First-principles data

## ordered GeSiI0.5Br0.5 (#10), (001)-oriented surface
r2SCAN+rVV10 results
ionization potential (IP): 5.0 eV

## ZnIn2Te4 (I-4)
HSE06 results
calculated Eg: 1.7 eV
measured: band gap = 1.4 eV (roughly, a direct gap, at an unstated temperature, by optical absorption)

## MnCoNi2 (P4/mmm)
r2SCAN results
ρ: 8.41 g cm⁻³
ΔE vs. competing phases: 51 meV per atom
cohesive energy: 4.44 eV atom⁻¹
electronic DOS g(EF): 0.50 per eV per atom

## Ge2O5Sr (#55)
a photodiode's simulation (drift-diffusion, with HSE06's gap and AMSET on r2SCAN's bands) results
PD bandwidth: 9.51 GHz
bandwidth-efficiency product: 9.51 GHz
photocurrent density at saturation: 780.7 A/cm²
QE at 193 nm: 100 %

## ErH6Mn2 (#216)
r2SCAN results
remark: 4f moments left out
magnetic moment: 0.0 μ_B/atom

## VZn2 (#194)
r2SCAN results
magnetic moment: 0.0 μ_B/atom

## EuMgO8Si2Sr2 (#2)
r2SCAN results
calculated Eg: 0.9 eV

## tantalum(IV) carbide (#194), (20-23)-oriented surface
r2SCAN results
surface energy γ: 2.7 J/m2
measured: TaC (phase not stated): mean surface energy = 1.29 J/m² (1373 K)

## BIr3Sc (#221)
r2SCAN results
formation energy from the elements: -0.7 eV atom⁻¹

## anti-CdI2-type dititanium monoxide
optB86b-vdW results
ρ: 5.13 g cm⁻³
ΔE vs. competing phases: 26 meV per atom
electronic DOS g(EF): 0.34 per eV per atom
measured: density = 5 g/cm³ (hexagonal, X-ray density)

## ordered CdSe0.75S0.25 (#31), (120)-oriented surface
r2SCAN results
surface energy γ: 0.3 J/m2

## Co2Fe4TeSe5 (Pm)
r2SCAN results
formation energy from the elements: -0.3 eV atom⁻¹

## lead monoselenide (#141)
r2SCAN+rVV10 results
ρ: 8.22 g cm⁻³
ΔE vs. competing phases: 25 meV per atom
cohesive energy: 3.55 eV atom⁻¹
measured: PbSe (Fm-3m): cohesive energy = 523 kJ/mol, or 2.71 eV per atom (heats of formation); PbSe (cubic, Fm-3m): density = 8.15 g/cm³

## AlGa2LiMg6Te9 (#8), gap: HSE06, wavelength: 589, thickness: 500
r2SCAN with spin-orbit coupling, by independent particles and with the shift to HSE06's gap, where absorption reaches 1 per μm results
E(α = 1 μm⁻¹) with SOC: 1.17 eV

## O6Sc2W (#136)
TASK results
calculated Eg: 3.4 eV

## F2NNb (#108)
r2SCAN results
magnetic moment: 0.0 μ_B/atom

## diselenium pentoxide (#14)
r2SCAN+D4 results
formation energy from the elements: -0.6 eV atom⁻¹
measured: formation enthalpy = -97.6 kcal/mol, or -0.605 eV/atom (298 K)

## B4F4H16P4 (#1)
r2SCAN+rVV10 results
bulk modulus B: 12 GPa

## CsF9NaO2Y3 (#1), (110)-oriented surface
r2SCAN+rVV10 results
surface energy γ: 0.6 J/m2

## bismuth(III) nitride (#186)
HSE06 results
calculated Eg: 0.6 eV

## Be4P2Se3Si3 (#115), temperature: 300, grain: 20
r2SCAN results
lattice thermal conductivity along the most conductive direction at 300 K (BTE, r2SCAN): 66.11 W/m-K
isotopically pure average lattice thermal conductivity at 300 K (r2SCAN, BTE): 70.38 W/m-K
4ph scattering rate Γ_4ph normalised by the total rate for heat-carrying modes at 300 K (BTE with r2SCAN force constants): 5.2 %
mean free path above which phonons carry half of the heat at 300 K (Boltzmann transport, r²SCAN): 135.3 nm
lattice thermal conductivity along the a axis at 300 K from the Boltzmann transport equation with r2SCAN: 66.11 W/m-K
κL along b at 300 K (r2SCAN, phonon BTE): 66.11 W/m-K

## HgNi3O8Te2 (#166)
r2SCAN+U results
ρ: 6.75 g cm⁻³
ΔE vs. competing phases: 52 meV per atom

## TiAg2 (P-3m1)
optB86b-vdW results
magnetic moment: 0.0 μ_B/atom

## Ni5Be4Si2 (P-3m1)
r2SCAN results
room-temperature resistivity: 11 uOhm cm